Computed values

PBE run on rhombohedral ordered PbZr₀.₅Ti₀.₅O₃ (space group R3m) finished: hole effective mass (harmonic mean over directions) = 0.632 mₑ
CHGNet 0.3.0 (machine-learned potential) run on monoclinic BaNi₂As₂ (space group C2/m), (001) biaxial strain, ε = +1% finished: mean atomic volume = 20.5 Å^3/atom
PBE+U run on orthorhombic MnPdPt₂O₆ (space group Cmmm) finished: lattice constant a = 7.211 Å, lattice parameter b = 10.13 Å, c lattice constant = 3.210 Å
rev-vdW-DF2 run on tetragonal SiGe₅ (space group I4̄m2), at 1.5 GPa finished: theoretical direct band gap = 0.395 eV
PBE run on rhombohedral Sc₃YGaN₅ (space group R3m) (remark: without LO-TO splitting) finished: highest-frequency Γ mode without LO–TO splitting = 622 cm-1
revPBE run on LiNbO3-type magnesium metasilicate finished: formation energy from the elements = -2.43 eV atom⁻¹; vs expt.: MgSiO3 (enstatite, Pbca): formation enthalpy = -1548.9 kJ/mol (298 K)
MACE-MPA-0 (machine-learned potential) run on tetragonal CoPtAl₂ (space group P4/mmm) finished: G_VRH = 68.84 GPa, Young's modulus (Voigt–Reuss–Hill average) = 184.8 GPa, elastic stiffness constant C11 = 299.4 GPa, elastic stiffness constant C12 = 115.1 GPa, elastic stiffness constant C13 = 175.9 GPa, elastic stiffness constant C33 = 225.9 GPa
PET-MAD-S 1.6 (machine-learned potential) run on orthorhombic TiNb₂TaSi₄ (space group Pmm2) (remark: without LO-TO splitting) finished: highest-frequency Γ mode without LO–TO splitting = 419 cm-1
HSE06 run on Cd2Hg2S2TeSe (space group Pm) (remark: doubtful: the step to a band edge, which was taken from another method's bands, may not hold here) finished: theoretical bandgap = 0.00 eV
HSE06@PBE run on monoclinic germanium(IV) oxide (space group Cc), (001) biaxial strain, ε = +0.75% finished: theoretical direct band gap = 5.172 eV; vs expt.: unstrained GeO2 (rutile, P42/mnm): band gap = 4.68 eV (10 K, optical absorption)
PBE+U run on MnIn2O4 (space group Fd-3m), -1.5% biaxial strain in the (001) plane finished: largest single-site spin moment (m_max) = 4.683 μ_B
PBEsol0 run on trigonal Sc₂Ge₂Te₅ (space group P3̄m1), +1% axial strain in the [11̄00] direction finished: theoretical bandgap = 1.66 eV
PBEsol run on tetragonal LiAgIn₂Te₄ (space group I4̄) finished: bulk modulus = 33 GPa
PBE+D3(BJ) run on hexagonal MoVS₄ (space group P6̄m2), (0001) biaxial strain, ε = +1.5% finished: electronic density of states near the Fermi level (within about 0.2 eV) = 0.296 states/eV per atom, spin polarization P close to the Fermi level = -48.16 %, largest single-site spin moment (m_max) = 0.714 μ_B
PBE run on rhombohedral ZnIn₂SiO₆ (space group R3̄) finished: formation energy from the elements = -1.75 eV atom⁻¹
PET-OMAD-S (machine-learned potential) run on trigonal ordered Rb₀.₅Li₀.₅CuTe (space group P3̄m1) finished: elastic stiffness constant C11 = 78.84 GPa, elastic stiffness constant C12 = 29.16 GPa, elastic stiffness constant C13 = 14.99 GPa, elastic stiffness constant C33 = 51.60 GPa, elastic stiffness constant C44 = 7.27 GPa
PET-OMAD-S (machine-learned potential) run on orthorhombic HfTaSi₂ (space group Cmmm) finished: mean atomic volume = 16.3 Å^3/atom
HSE06 run on tetragonal ordered Mg₀.₅Cd₀.₂₅Zn₀.₂₅O (space group P4/mmm) finished: theoretical bandgap = 1.83 eV
Stillinger-Weber (force field) run on Hg6SSe2Te3 (space group P3m1) finished: lowest optical phonon frequency at Γ (imaginary shown as negative) = 19.68 cm-1
r²SCAN+rVV10 run on monoclinic lutetium orthotantalate (space group Pc) finished: theoretical bandgap = 4.17 eV
PBE run on monoclinic ordered Sc₀.₂₅Ga₀.₅Al₀.₂₅N (space group Cm) finished: ρ_calc = 4.553 g/cc, mean nearest-neighbour distance = 1.952 Å, lattice constant a = 11.90 Å, lattice parameter b = 3.273 Å, c lattice constant = 5.666 Å, conventional unit-cell parameter β = 117.9 deg
PBE run on HfO2 (space group P42/nmc) finished: total (electronic + ionic) dielectric constant = 135.5; vs expt.: HfO2 (phase not stated): static permittivity = 21 (approximate value)
PBEsol run on orthorhombic ordered PtGe₀.₅Si₀.₅ (space group Pmn2₁), -1.5% axial strain in the [010] direction finished: mean atomic volume = 15.5 Å^3/atom
PBE run on rhombohedral ordered AlP₀.₅As₀.₅ (space group R3m) finished: aggregate shear-wave velocity VS = 3.804 km/s, Debye characteristic temperature from elastic data = 448.0 K
PET-OMat-S (machine-learned potential) run on ZrCrMnOs (space group I-4m2) finished: bulk modulus = 173 GPa
PBEsol run on orthorhombic ordered AlP₀.₂₅As₀.₅Sb₀.₂₅ (space group Pmm2), (001) biaxial strain, ε = +2% finished: mean atomic volume = 24.1 Å^3/atom
WC run on monoclinic SnSi₃CGe₃ (space group Cm), (001) biaxial strain, ε = -1.5% finished: theoretical direct band gap = 0.185 eV
MS2 run on PbO, sheet finished: electron affinity (EA) = 2.05 eV
PBE+D3(BJ) run on trigonal NbWSSe₃ (space group P3m1), (0001) biaxial strain, ε = +2% finished: lattice constant a = 3.385 Å, c lattice constant = 12.38 Å, ρ_calc = 7.380 g/cc, mean nearest-neighbour distance = 2.532 Å, minimum distance from S to its nearest neighbors = 2.466 Å, distance from S to its farthest first-shell neighbor = 2.466 Å
PBE run on InAlO3 (space group Cm), -1% biaxial strain in the (010) plane finished: lattice constant a = 12.18 Å, lattice parameter b = 3.196 Å, c lattice constant = 5.908 Å, ρ_calc = 5.521 g/cc, mean nearest-neighbour distance = 1.903 Å, minimum distance from O to its nearest neighbors = 1.780 Å
PET-MAD-S 1.6 (machine-learned potential) run on beta-Sn3N4 (space group P63/m) (remark: without LO-TO splitting) finished: highest-frequency Γ mode without LO–TO splitting = 755 cm-1
LDA run on Al3As2Sb (space group P3m1) finished: theoretical bandgap = 0.68 eV